[AM05] rock-salt KCl [Fm-3m]: frequency of the highest optical mode at Γ in the computed cell = 123.0 cm^-1
[optB88-vdW] AlB2-type hafnium diboride [#191]: calculated energy band gap = 0.00 eV; vs experiment: band gap = 0 eV (a metal, no gap)
[HSE] Ni2YSiGe [#28], 2 + 2 superlattice: volume = 15.2 Å³/atom
[vdW-DF3-opt2] In4Sb [#164] (remark: doubtful: it includes the strain energy of another functional's geometry): ΔEf = 0.04 eV atom⁻¹
[SevenNet-0 (machine-learned potential)] BaNiPdGa [P2/m], 1 + 1 superlattice: Hill shear modulus = 20.70 GPa, E_Hill = 54.90 GPa, isotropic Poisson ratio (VRH) = 0.326, vL (polycrystal) = 3.468 km/s, vt (polycrystal) = 1.763 km/s, Debye temperature from elastic constants = 206.2 K
[SCAN+rVV10] PbAt2, atomically thin sheet, two layers, turned 180°, At over a deeper At: interlayer binding energy of the bilayer = 0.188 J/m^2
[r2SCAN-L] SnIn [#123], 1 + 1 superlattice: average DOS within approximately ±0.4 eV of the Fermi level = 0.518 states/eV per atom
[WC] ordered ZrVGe0.5Si0.5 [#99]: average DOS within approximately ±0.4 eV of the Fermi level = 0.526 states/eV per atom
[mBEEF] Pt2NdSiGe [#107], 1 + 1 superlattice (remark: doubtful: the cell isn't fully relaxed): magnetic moment = 0.71 μ_B/atom
[SCAN] ordered PtPdSi0.5Ge0.5 [#99], 1 + 1 superlattice (remark: doubtful: it includes the strain energy of another functional's geometry): ΔEf = -0.65 eV atom⁻¹
[HSE] TiNb [P-6m2], 3 + 3 superlattice: calculated energy band gap = 0.00 eV
[PET-OMat-S (machine-learned potential)] W4B3C3 [C2/m], 2 + 2 superlattice: ΔEf = 0.28 eV atom⁻¹
[r2SCAN-L] A15 vanadium-gallium (remark: doubtful: it includes the strain energy of another functional's geometry): ΔEf = -0.18 eV atom⁻¹
[MACE-MPA-0 (machine-learned potential)] MgCaEuPAs [#36]: Debye temperature from elastic constants = 291.8 K
[r²SCAN] ordered Hf1.5Zr1.5Pt2Ni [#6], 1 + 1 superlattice: ΔEf = -0.95 eV atom⁻¹
[PBEsol+DMFT] W2Nb2C3 [#12]: calculated energy band gap = 0.00 eV
[mBEEF] NbRuIrCu [Pmmm]: calculated energy band gap = 0.00 eV
[PET-OMat-S (machine-learned potential)] RhNiAu2O4 [#166], 1 + 1 superlattice: elastic stiffness c44 = 26.30 GPa, isotropic Poisson ratio (VRH) = 0.372, vL (polycrystal) = 4.461 km/s, vt (polycrystal) = 2.012 km/s, Debye temperature from elastic constants = 290.9 K
[GGA-PBEsol] SrSbO2Br [#11]: harmonic average of the effective mass of holes over crystal directions = 1.016 m0
[HSE] Sr2H2O2ClBr [#156]: median photon energy of the optical transitions = 10.88 eV
[vdW-DF-cx] wurtzite GaN [P63mc]: harmonic average of the effective mass of holes over crystal directions = 0.442 m0, Hill shear modulus = 105.6 GPa, E_Hill = 266.2 GPa, elastic stiffness c11 = 332.9 GPa, elastic stiffness c12 = 125.8 GPa, elastic stiffness c13 = 92.69 GPa; vs experiment: hole mass = 0.6 m_e (hexagonal, 298 K), shear modulus = 123 GPa (isotropic average of measured elastic constants), Young's modulus = 308 GPa (single crystal), C11 = 390 GPa (298 K), C12 = 145 GPa (wurtzite, single crystal, bulk), C13 = 106 GPa (wurtzite)
[r²SCAN] NiAs-type aluminum monophosphide: volume = 16.0 Å³/atom
[r²SCAN] ordered K0.5Na0.5CuTe0.5Se0.5 [#156], 1 + 1 superlattice: ΔEf = -0.70 eV atom⁻¹
[PET-MAD-S 1.6 (machine-learned potential)] AlZrHf [#38], 1 + 1 superlattice: frequency of the highest optical mode at Γ in the computed cell = 288.8 cm^-1